Simulation summary

Task: estimate the r2SCAN result for BaCd3S4 (P2/c, monoclinic).
Answer: cell volume per atom 28.1 Å³/atom

Task: estimate the r2SCAN result for W2N (P63/mmc).
Answer: cell volume per atom 12.2 Å³/atom

Task: estimate the r2SCAN result for BaNiO2 (Cmcm, orthorhombic).
Answer: cell volume per atom 15.7 Å³/atom
Experiment gives it a volume of 15.66 Å³/atom (diffraction).

Task: estimate the r²SCAN+rVV10 result for InAlSi2Se4S2 (I4/mcm, tetragonal).
Answer: cell volume per atom 27.9 Å³/atom